crystal & symmetry & system & method & remark & result & measured \\
\hline
PbS2 & I4/mcm & - & DFT-HSE06 & - & theoretical largest gap near E_F 0.500 eV; theoretical E_LUMO − E_HOMO 0.500 eV & - \\
ordered Mg0.5Zn0.5O & Pm, #6 & neutral vacant magnesium site (Va_Mg) (site 3 of 3), supercell of 24 atoms & DFT-PBEsol & - & theoretical largest gap near E_F 1.610 eV; theoretical E_LUMO − E_HOMO 0.000 eV & Mg0.5Zn0.5O (alloy): band gap = 4.5 eV (film) \\
Ga4GeS8 & C2/m & - & HSE06@PBE & - & theoretical largest gap near E_F 1.543 eV; theoretical E_LUMO − E_HOMO 1.543 eV & - \\
tetragonal beryllium sulphate & - & - & DFT-PBE & - & theoretical largest gap near E_F 6.916 eV; theoretical E_LUMO − E_HOMO 6.916 eV & - \\
CdBr2 & - & sheet & DFT-HSE06 & - & theoretical largest gap near E_F 4.553 eV; theoretical E_LUMO − E_HOMO 4.553 eV & - \\
lead(II) bromide & P63mc, #186 & - & HSE06@PBE & - & theoretical largest gap near E_F 3.308 eV; theoretical E_LUMO − E_HOMO 3.308 eV & PbBr2 (Pnma): band gap = 4.23 eV (from exciton spectrum) \\
BaCuF4 & Cmc21 & neutral F vacancy (site 3 of 4), 24-atom cell & DFT-PBEsol & - & theoretical largest gap near E_F 2.287 eV; theoretical E_LUMO − E_HOMO 0.086 eV & - \\
ordered GaSe0.75S0.25 & Pm, #6 & arsenic-on-selenium substitution (As_Se) (site 3 of 3), 1/12 substitution & PBE+D4 & - & theoretical largest gap near E_F 0.742 eV; theoretical E_LUMO − E_HOMO 0.000 eV & - \\
cotunnite-type SrH2 & Pnma & K substituting for Sr, 1 in 8 & PBE+D3(BJ) & - & theoretical largest gap near E_F 1.970 eV; theoretical E_LUMO − E_HOMO 0.000 eV & - \\
zinc metastannate & C2/m, #12 & - & PW91 & - & theoretical largest gap near E_F 0.859 eV; theoretical E_LUMO − E_HOMO 0.859 eV & ZnSnO3 (phase not stated): band gap = 3.5 eV (1e+20 carriers per cm³) \\
BaGaLi3Te4 & P-43m, #215 & neutral vacant tellurium site (Va_Te), supercell of 36 atoms & HSE03 & - & theoretical largest gap near E_F 1.333 eV; theoretical E_LUMO − E_HOMO 1.333 eV & - \\
CuAu-ordered In0.5Ga0.5P & P-4m2, #115 & cadmium-on-indium substitution (Cd_In), 1/8 substitution & DFT-PBE & - & theoretical largest gap near E_F 0.722 eV; theoretical E_LUMO − E_HOMO 0.000 eV & undoped In0.5Ga0.5P (alloy, F-43m): band gap = 1.9 eV (298 K, direct, random alloy (disordered Ga/In)) \\
BN & F-43m & Zn substituting for B, 12.5% Zn & B3LYP & - & theoretical largest gap near E_F 4.831 eV; theoretical E_LUMO − E_HOMO 0.000 eV & undoped BN (zincblende, F-43m): band gap = 6.4 eV (300 K, indirect) \\
BiNa2O6Sb & R3, #146 & - & MS2 & - & theoretical largest gap near E_F 2.008 eV; theoretical E_LUMO − E_HOMO 1.746 eV & - \\
MoS2Se2W & P3m1, #156 & phosphorus-on-selenium substitution (P_Se) (site 1 of 4), 1/12 substitution & PBE+D3(BJ) & - & theoretical largest gap near E_F 0.422 eV; theoretical E_LUMO − E_HOMO 0.000 eV & MoS2Se2W (alloy, P63/mmc): optical gap = 1.74 eV (nanostructure, UV-Vis absorbance) \\
orthorhombic ZnSiN2 & Pna21 & Ge substituting for Si, 1 in 8 & HSE06@PBE & - & theoretical largest gap near E_F 4.493 eV; theoretical E_LUMO − E_HOMO 4.493 eV & - \\
Mg2CdZnO4 & Pmm2 & neutral O vacancy (site 2 of 4), 32-atom cell & DFT-r2SCAN & - & theoretical largest gap near E_F 2.405 eV; theoretical E_LUMO − E_HOMO 2.405 eV & - \\
cubic barium tin oxide & Pm-3m, #221 & - & r2SCAN+D3(BJ) & - & theoretical largest gap near E_F 1.424 eV; theoretical E_LUMO − E_HOMO 1.424 eV & band gap = 3.1 eV (perovskite) \\
aluminium sulfide & Cc, #9 & chlorine-on-sulfur substitution (Cl_S) (site 3 of 3), 1/18 substitution & DFT-PBE & - & theoretical largest gap near E_F 1.547 eV; theoretical E_LUMO − E_HOMO 0.222 eV & undoped Al2S3 (wurtzite): band gap = 4.1 eV (298 K) \\
ordered In1.5Ga0.5S3 & R3, #146 & neutral vacant sulfur site (Va_S) (site 1 of 2), supercell of 30 atoms & DFT-PBEsol & - & theoretical largest gap near E_F 0.773 eV; theoretical E_LUMO − E_HOMO 0.773 eV & - \\
AlO3Rh & P63/mmc, #194 & - & DFT-PBE & - & theoretical largest gap near E_F 1.715 eV; theoretical E_LUMO − E_HOMO 1.715 eV & - \\
ordered Mg0.5Zn0.5Cl2 & P-4m2, #115 & selenium-on-chlorine substitution (Se_Cl) (next to 2 Zn), doped with 3.12% selenium & PBE0@PBE & doubtful & theoretical largest gap near E_F 3.016 eV & - \\
SSeTe4Y4 & Imm2, #44 & - & DFT (LDA) & doubtful: it relaxed to a cell whose proportions differ from the given one's by over 8% & theoretical largest gap near E_F 0.493 eV; theoretical E_LUMO − E_HOMO 0.493 eV & - \\
RbKCl2 & P4/mmm & - & PBE+D3(BJ) & - & theoretical largest gap near E_F 5.342 eV; theoretical E_LUMO − E_HOMO 5.342 eV & - \\